We ran DFT (PBE) on HfNbO4 (hafnium niobium oxide) [Pc, no. 7] (remark: doubtful: it includes the strain energy of another functional's geometry) and found that its ΔE_f is -2.91 eV per atom.

When CdHg4ZnTe6 (cadmium mercury zinc telluride) [Cm, no. 8] is calculated with Stillinger-Weber (force field), the min. optical phonon freq. at Γ (imag. as negative) is 42.25 cm^-1.

When an atomically thin sheet of NaSbSeTe is calculated with RPBE, the hole effective mass (harmonic mean over directions) is 0.401 m_e.

When Ga2In2SeTe3 [Fmm2, no. 42] ((001)-plane biaxial strain: -0.75%) is calculated with DFT (PBE), the E(ε) − E(0) is 0.592 meV per atom and the mean in-plane stress σ_∥ (positive = tensile) is -0.382 GPa.

When CdSeTeZn [R3m, no. 160] ((0001)-plane biaxial strain: -0.8%) is calculated with PET-MAD-S 1.6 (machine-learned potential), the E(ε) − E(0) is 1.048 meV per atom and the mean in-plane stress σ_∥ (positive = tensile) is -0.740 GPa.

We ran DFT (r2SCAN) on VCoSi (vanadium cobalt silicide) [F-43m, no. 216] and found that its unit cell dimension a is 5.381 angstrom, its ρ is 5.880 g cm⁻³ and its average nearest-neighbor distance is 2.330 angstrom.

When Ti3SiO8 [C2/m] (-1% biaxial strain in the (001) plane) is calculated with GFN1-xTB (tight binding), the E(ε) − E(0) is 1.895 meV per atom and the mean in-plane stress σ_∥ (positive = tensile) is -3.414 GPa.

When HfZr2TiO8 [Cmm2] (+1.6% biaxial strain in the (001) plane) is calculated with DFT (PBE), the computed minimum vertical band gap is 2.606 eV.

We ran DFT (r2SCAN) on CuAl7 intermetallic [C2/m, no. 12] ((001)-plane biaxial strain: -2.4%) and found that its density of states within about 0.2 eV of the Fermi energy is 0.342 states/eV per atom, its E(ε) − E(0) is 10.65 meV per atom and its mean in-plane stress σ_∥ (positive = tensile) is -4.427 GPa.

We ran DFT (PBEsol) on CGeSi4 [P3m1, no. 156] ((0001)-plane biaxial strain: -2%) (remark: doubtful) and found that its E(ε) − E(0) is 8.097 meV per atom.

We ran DFT (PBE) on Ge3Si [P-6m2] (+2% uniaxial strain along [0001], other dimensions held) and found that its min. optical phonon freq. at Γ (imag. as negative) is 51.63 cm^-1.

When NiAl intermetallic [R-3m, no. 166] is calculated with PW91, the density of states within about 0.2 eV of the Fermi energy is 0.714 states/eV per atom and the mean Fermi speed is 4.098 10⁵ m/s.

When C4SiSn3 [Amm2, no. 38] (Imm2 ordered phase) is calculated with MACE-MPA-0 (machine-learned potential), the ΔE_f is 0.53 eV per atom.

We ran rev-vdW-DF2 on AlBP2 [Amm2, no. 38] and found that its volume per atom is 19.1 A^3/atom.

We ran DFT (PBEsol) on BaHfO6SnSr [P42/mmc, no. 131] ((001)-plane biaxial strain: -4.5%) and found that its computed band gap is 4.42 eV.

When N4NbO4Ta3 [Cm, no. 8] is calculated with PET-OMat-S (machine-learned potential), the volume per atom is 13.8 A^3/atom.

We ran DFT (PBEsol) on PdNi6 intermetallic [Immm, no. 71] ((010)-plane biaxial strain: +1.6%) and found that its density of states within about 0.2 eV of the Fermi energy is 1.657 states/eV per atom, its spin polarization near E_F is -79.96 %, its max. atomic spin moment m_s is 0.669 Bohr magnetons, its E(ε) − E(0) is 3.483 meV per atom and its mean in-plane stress σ_∥ (positive = tensile) is 3.099 GPa.

When HfZrTi2O8 (hafnium zirconium titanium oxide) [C222, no. 21] is calculated with SevenNet-l3i5+D3(BJ) (machine-learned potential), the ΔE_f is -3.24 eV per atom.

When CsCl-type HgLa is calculated with DFT (LDA), the volume per atom is 27.5 A^3/atom. When it is measured, the volume is 28.85 Å³/atom (diffraction).

We ran rVV10 on MoS2Te2W [P-6m2, no. 187] ((0001)-plane biaxial strain: +0.8%) and found that its unit cell dimension a is 3.426 angstrom, its lattice constant c is 13.28 angstrom, its ρ is 7.374 g cm⁻³, its average nearest-neighbor distance is 2.617 angstrom, its minimum first-shell distance around W is 2.745 angstrom and its largest W–ligand distance in the first coordination shell is 2.745 angstrom.

When an atomically thin sheet of GeI2 is calculated with r2SCAN+D3(BJ), the VBM depth below vacuum is 6.05 eV.

We ran DFT (PBEsol) on B1 BrNa (remark: without LO-TO splitting) and found that its top zone-centre optical mode is 138 cm^-1. Measurements on BrNa (Fm-3m) find a highest zone-centre phonon of 135 cm⁻¹ (film, far-infrared transmission).

When CdZn2O3 [P3m1] is calculated with vdW-DF-C09 (remark: doubtful: the gap is so narrow that the bands may be crossed or inverted), the computed minimum vertical band gap is 0.096 eV.

We ran GLLB-SC on GeO4Si [C2, no. 5] ((001)-plane biaxial strain: -0.8%) and found that its computed band gap is 7.90 eV.

When Ba2ZrTiO6 (barium zirconium titanium oxide) [P4/mmm, no. 123] (uniaxially strained by +2% along [001]) is calculated with DFT (r2SCAN), the average electron effective mass is 0.68 m_e.

When BiSb5Te6 [P3m1, no. 156] (uniaxially strained by +0.5% along [11-20]) is calculated with PBE+D3(BJ), the ⟨ε_⊥⟩ is -0.176 %.

When BaTi2O5 (barium titanium oxide) [C2, no. 5] is calculated with DFT (PBEsol), the hole effective mass (harmonic mean over directions) is 2.720 m_e.

When β-Si3N4 [P63/m] (at 15 GPa) is calculated with rSCAN, the computed minimum vertical band gap is 5.426 eV. When Si3N4 (γ, spinel, Fd-3m) at ambient pressure is measured, the band gap is 5.05 eV.

We ran rev-vdW-DF2 on Mo4S5SeTe2 [Cm, no. 8] ((100)-plane biaxial strain: +1.5%) and found that its unit cell dimension a is 26.59 angstrom, its unit-cell parameter b is 3.328 angstrom, its lattice constant c is 5.729 angstrom, its ρ is 5.874 g cm⁻³, its average nearest-neighbor distance is 2.482 angstrom and its minimum first-shell distance around Mo is 2.397 angstrom.

We ran DFT (PBEsol) on HfZr3O8 [I-42m] and found that its volume per atom is 11.0 A^3/atom.

When GeNiPtSi [Pm, no. 6] ((010)-plane biaxial strain: +1%) is calculated with DFT (PBE), the largest Ni–ligand distance in the first coordination shell is 2.917 angstrom and the strain along the (010) plane normal is -1.205 %.

We ran DFT (PBEsol) on Al5B3N8 [Pm, no. 6] and found that its volume per atom is 8.7 A^3/atom.